We ran r²SCAN+rVV10 on the manganese tantalum selenide MnTa3Se6 (P6322) (elements: metals) and found that its lowest E_f (antisite pair) is 2.25 eV.
When the (10-11) face of Mn4GeSi3 (R3) (slab: large) is calculated with RPBE, the C adsorption energy (RPBE) is 2.60 eV, the O adsorption energy (RPBE) is -0.45 eV and the difference in energy of adsorption (C minus O) at the GGA-RPBE level is 3.05 eV.
We ran PET-MAD, by classical dynamics at 300 K on Lu2(CN2)3 (C2/m) (temperature: 1600) and found that its linear thermal expansion coefficient at 300 K from molecular dynamics with a universal interatomic potential is 2.4 10⁻⁶/K.
We ran RPBE on the (10-12) face of iron nickel silicide Fe3Ni2Si3 (P63/mcm) and found that its H adsorption energy (RPBE) is -0.40 eV, its adsorption energy of OH calculated with the RPBE functional is -0.71 eV and its H adsorption energy minus OH adsorption energy (RPBE) is 0.30 eV.
When the lanthanum chromium boride LaCrB4 (Pbam) is calculated with hybrid DFT (HSE06), the calculated band gap is 0.0 eV.
We ran r²SCAN+rVV10 on Cd(NH3)2Cl2 (C2/m) and found that its D_calc is 2.77 g/cm³, its E_hull (compound itself excluded from the hull) is -60 meV/atom and its cohesive energy (E_coh) is 3.24 eV/atom.
We ran HSE06+D3 on In(SeO4)(OH) (P21/c) and found that its total magnetic moment per atom is 0.0 μ_B/atom.
We ran DFT (r2SCAN) on the manganese scandium nitride Mn3ScN4 (Pm-3m) and found that its maximum local magnetic moment is 3.46 μB, its μ_0M_s is 0.58 T, its Fermi-level spin polarization magnitude is 15 % and its energy advantage of parallel spin alignment over the best alternative arrangement is -63 meV per magnetic atom.
We ran DFT (r2SCAN) on the (001) surface of scheelite-type BaWO4 (I41/a) and found that its ionisation energy is 7.2 eV.
When the strontium bismuth oxide SrBiO3 (P42/n) is calculated with DFT (r2SCAN), the D_calc is 7.33 g/cm³, the E_hull (compound itself excluded from the hull) is 27 meV/atom and the cohesive energy (E_coh) is 4.49 eV/atom.
When the (1 0 3) face of strontium iron copper arsenide Sr2Fe3CuAs4 (P42/mcm) is calculated with DFT (r2SCAN), the γ_surf is 0.8 J/m^2.
When CdIn3GeN5 (P2221) is calculated with DFT (r2SCAN), the total magnetic moment per atom is 0.0 μ_B/atom.
We ran DFT (r2SCAN) on Na3Ga3Te2O12 (P2) and found that its total magnetic moment per atom is 0.0 μ_B/atom.
When the titanium zinc antimonide Ti2ZnSb3 (C2/m) is calculated with DFT (r2SCAN), the bulk modulus K is 81 GPa.
When SrLa3Sb2 (P4/nmm) is calculated with r²SCAN+rVV10, the shear modulus G is 28 GPa and the Young's modulus is 70 GPa.
When the molybdenum nitride Mo2N (P63/mmc) is calculated with DFT (r2SCAN), the heat of formation is -0.3 eV/atom. Experimentally, Mo2N (I41/amd) has a formation enthalpy of -81.9 kJ/mol (at 298 K, by combustion calorimetry).